Computed values

α-Sn, -1% biaxial strain in the (001) plane; DFT-PBEsol; volume 34.4 Å³ per atom [experimental value: unstrained Sn (Fd-3m): volume 34.19 Å³/atom (diffraction)]
HfTaB4 (Pmmm); DFT-PBEsol; volume 9.4 Å³ per atom
HgTe (F-43m, cubic); DFT (LDA); volume 33.2 Å³ per atom [experimental value: volume 33.50 Å³/atom (diffraction)]
GaAl2P3 (I-4m2, tetragonal), +0.8% uniaxial strain along [001]; r2SCAN+D3(BJ); volume 20.4 Å³ per atom
Hf3ZrN4 (Pm-3m, cubic); DFT-PBEsol; volume 11.5 Å³ per atom
GaIn2 (Fm-3m, cubic); WC; volume 25.2 Å³ per atom
cubic AlAs, -2.4% uniaxial strain along [110]; PET-OMAD-S (machine-learned potential); volume 22.6 Å³ per atom [experimental value: unstrained AlAs (F-43m): volume 22.67 Å³/atom (diffraction)]
gamma-TiAl (P4/mmm, tetragonal), at 5 GPa; DFT (r2SCAN); volume 15.5 Å³ per atom
c-BN, at 8 GPa; DFT (r2SCAN); volume 5.8 Å³ per atom [experimental value: BN (F-43m) at ambient pressure: volume 5.91 Å³/atom (diffraction)]
fcc Ir (Fm-3m); DFT (r2SCAN); volume 14.3 Å³ per atom [experimental value: volume 14.15 Å³/atom (diffraction)]
BaCO3 (R3m, rhombohedral), +3% uniaxial strain along [0001]; DFT (r2SCAN); volume 15.2 Å³ per atom [experimental value: unstrained BaCO3 (Pnma): volume 15.19 Å³/atom (diffraction)]
CdAs2O6 (P-31m, trigonal), +0.75% uniaxial strain along [0001]; PET-OMAD-S (machine-learned potential); volume 11.4 Å³ per atom [experimental value: unstrained CdAs2O6 (P-31m): volume 10.91 Å³/atom (293 K, diffraction)]
rock salt SrTe (Fm-3m, cubic), at 2 GPa; PET-MAD-S 1.6 (machine-learned potential); volume 35.6 Å³ per atom
NaCl-type CaSe; PET-OMat-S (machine-learned potential); volume 26.6 Å³ per atom
AlB3N4 (P-4m2, tetragonal), -1.5% biaxial strain in the (100) plane; GFN1-xTB (tight binding); volume 7.0 Å³ per atom
WVN2 (P-6m2); DFT-PBE; volume 9.5 Å³ per atom
K2AuP (Cmcm, orthorhombic); PET-OMAD-S (machine-learned potential); volume 27.2 Å³ per atom [experimental value: volume 27.90 Å³/atom (diffraction)]
rock salt TiN (Fm-3m, cubic); DFT-PBE; volume 9.6 Å³ per atom [experimental value: volume 9.49 Å³/atom (diffraction)]
Lu (P63/mmc, hexagonal), at 1 GPa; PBE+D3; volume 27.2 Å³ per atom [experimental value: Lu (P63/mmc) at ambient pressure: volume 29.50 Å³/atom (diffraction)]
CaCu2Si2 (I4/mmm, tetragonal); PET-OMAD-S (machine-learned potential); volume 15.7 Å³ per atom [experimental value: volume 16.32 Å³/atom (diffraction)]
zinc blende ZnS, at 4.5 GPa; Stillinger-Weber (force field); volume 18.9 Å³ per atom [experimental value: ZnS (F-43m) at ambient pressure: volume 19.84 Å³/atom (diffraction)]
PtS (P42/mmc, tetragonal), at 3 GPa; rSCAN; volume 18.3 Å³ per atom [experimental value: PtS (P42/mmc) at ambient pressure: volume 18.36 Å³/atom (diffraction)]
fluorite CdF2 (Fm-3m), at 3 GPa; PET-OMAD-S+D3(BJ) (machine-learned potential); volume 12.5 Å³ per atom [experimental value: CdF2 (Fm-3m) at ambient pressure: volume 13.03 Å³/atom (diffraction)]
cubic BAs (F-43m); PET-OMat-S (machine-learned potential); volume 14.0 Å³ per atom [experimental value: volume 13.63 Å³/atom (diffraction)]
rock salt PbS; PET-OMAD-S (machine-learned potential); volume 25.7 Å³ per atom [experimental value: volume 26.15 Å³/atom (diffraction)]
Ta3Ru2Al (P4/mmm, tetragonal); MACE-MPA-0 (machine-learned potential); volume 16.4 Å³ per atom
TaV3 (Fm-3m, cubic); DFT (LDA); volume 13.7 Å³ per atom
rutile SnO2, -0.75% biaxial strain in the (001) plane; rigid-ion Morse (force field); volume 11.8 Å³ per atom [experimental value: unstrained SnO2 (P42/mnm): volume 11.92 Å³/atom (diffraction)]
rock salt ZrP; DFT (r2SCAN); volume 18.5 Å³ per atom [experimental value: volume 18.30 Å³/atom (diffraction)]
TaAu3 (Fm-3m, cubic); EAM (force field); volume 18.0 Å³ per atom
W3Cu (Pm-3m, cubic); DFT (r2SCAN); volume 14.8 Å³ per atom
YGaN2 (P3m1, trigonal); DFT (LDA); volume 14.3 Å³ per atom